We ran DFT-PBE on trigonal PdCo2 (P-3m1, trigonal) (uniaxially strained by +0.75% along [0001]) and found that its net magnetization is 1.26 μB per atom.
We ran DFT-PBE on rhombohedral BiKO2 (R-3m, rhombohedral) and found that its c13 is 37.05 GPa, its c33 is 103.9 GPa, its c44 is 30.25 GPa, its Hill-averaged Poisson ratio is 0.267, its isotropic aggregate V_P is 4.256 km s⁻¹ and its transverse acoustic velocity v_T in polycrystalline form is 2.400 km s⁻¹.
When trigonal Si6GeC5 (P31m, trigonal) (+1% isotropic strain within the (0001) plane) is calculated with DFT-PBE, the hole effective mass (harmonic mean over directions) is 0.523 m_0, the elastic strain energy is 2.966 meV atom⁻¹ and the average in-plane normal stress (+ tensile, − compressive) is 4.439 GPa.
When wurtzite BAs (+2.4% isotropic strain within the (0001) plane) is calculated with DFT-PBEsol, the lattice parameter along the a axis is 3.442 angstrom, the c-axis length is 5.547 angstrom, the crystallographic density D_x is 5.003 g/cm^3, the nearest-neighbor distance averaged over all atoms is 2.088 angstrom, the minimum first-shell distance around B is 2.088 angstrom and the distance from B to its farthest first-shell neighbor is 2.102 angstrom. In experiments on unstrained BAs (F-43m), the density is 5.22 g/cm³.
When orthorhombic ScNaSe2O6 (Pnma, orthorhombic) (+4.5% [010]/[100] shear strain) is calculated with DFT-PBEsol (remark: doubtful: the cell isn't fully relaxed), the calculated band gap is 3.77 eV. In the lab, unstrained ScNaSe2O6 (Pnma) shows an optical gap of 5.5 eV (298 K, UV-vis diffuse reflectance).
When BiSbSe4 (Cmmm) is calculated with PW91, the electronic density of states near the Fermi level (within about 0.2 eV) is 0.734 states/eV per atom.
When rhombohedral Zr2Ba2Ge3O12 (R-3, rhombohedral) is calculated with rigid-ion Morse (force field), the frequency of the lowest Γ-point optical mode (negative values denote imaginary frequencies) is 94.54 cm^-1.
We ran DFT-PBE on LaGaGe (P-6m2) and found that its volume is 23.6 Å³/atom.